{"formula": "cubic BeTe", "sg": "F-43m", "case": "-0.75% uniaxial deformation along [110]", "xc": "PBEsol", "average volume per atom [Å3/atom]": 22.0}
{"formula": "Au5InP", "sg": "P4/mmm", "xc": "PBEsol", "average volume per atom [Å3/atom]": 17.9}
{"formula": "orthorhombic Ti6Nb2VZn3", "sg": "Cmmm", "case": "-2.4% (001) biaxial strain", "xc": "PET-OMat-S (machine-learned potential)", "average volume per atom [Å3/atom]": 16.2}
{"formula": "Ir4Cu3", "sg": "R3", "case": "at 20 GPa", "xc": "CHGNet 0.3.0 (machine-learned potential)", "average volume per atom [Å3/atom]": 12.8}
{"formula": "hexagonal Sc2SbBi", "sg": "P63/mmc", "case": "pressurized to 1.5 GPa", "xc": "PBEsol", "average volume per atom [Å3/atom]": 25.0}
{"formula": "rhombohedral Ti6NbMoC4", "sg": "R3m", "xc": "LDA", "average volume per atom [Å3/atom]": 12.5}
{"formula": "tetragonal TiCuAu", "sg": "I4mm", "xc": "r2SCAN", "average volume per atom [Å3/atom]": 15.2}
{"formula": "La2OCl", "sg": "R-3m", "xc": "MACE-MPA-0 (machine-learned potential)", "average volume per atom [Å3/atom]": 21.1}
{"formula": "tetragonal WPd3Cu2", "sg": "P4/mmm", "xc": "PBEsol", "average volume per atom [Å3/atom]": 13.6}
{"formula": "ZrWSi", "sg": "P-62m", "xc": "MACE-MPA-0 (machine-learned potential)", "average volume per atom [Å3/atom]": 16.7}
{"formula": "trigonal Sb5AsP6", "sg": "P31m", "xc": "r²SCAN+D4", "average volume per atom [Å3/atom]": 27.2}
{"formula": "tetragonal HfZrIn", "sg": "P4/nmm", "xc": "r2SCAN", "average volume per atom [Å3/atom]": 23.1}
{"formula": "tetragonal Ru2Al3", "sg": "I4/mmm", "xc": "HSE06", "average volume per atom [Å3/atom]": 13.4}
{"formula": "NiCo5", "sg": "P2/m", "xc": "HSE06", "average volume per atom [Å3/atom]": 11.8}
{"formula": "triclinic Y2Cl2I3Br", "sg": "P1", "xc": "rVV10", "average volume per atom [Å3/atom]": 38.1}
{"formula": "GeSe2", "sg": "P63mc", "case": "-1.5% biaxial strain in the (0001) plane", "xc": "optPBE-vdW", "average volume per atom [Å3/atom]": 23.8}
{"formula": "rhombohedral Rh", "sg": "R-3m", "xc": "PET-OMat-S (machine-learned potential)", "average volume per atom [Å3/atom]": 14.1, "lab value": "Rh (Fm-3m): volume = 13.75 Å³/atom (diffraction)"}
{"formula": "W2SiP", "sg": "P4mm", "xc": "r2SCAN", "average volume per atom [Å3/atom]": 13.9}
{"formula": "tetragonal Au3Pt", "sg": "I4/mmm", "xc": "r²SCAN+SOC", "average volume per atom [Å3/atom]": 16.8}
{"formula": "tetragonal Hf2MoPt", "sg": "P4/mmm", "xc": "AM05", "average volume per atom [Å3/atom]": 17.5}
{"formula": "orthorhombic CaPdCu", "sg": "Imma", "xc": "PET-OMat-S (machine-learned potential)", "average volume per atom [Å3/atom]": 18.2}
{"formula": "ScClI2", "sg": "Cm", "xc": "vdW-DF3-opt2", "average volume per atom [Å3/atom]": 40.5}
{"formula": "triclinic LiS8", "sg": "P-1", "xc": "optB88-vdW", "average volume per atom [Å3/atom]": 20.9}
{"formula": "zinc-blende GaAs", "sg": "F-43m", "case": "+4.5% uniaxial strain along [001]", "xc": "WC", "average volume per atom [Å3/atom]": 23.4, "lab value": "unstrained GaAs (F-43m): volume = 22.59 Å³/atom (diffraction)"}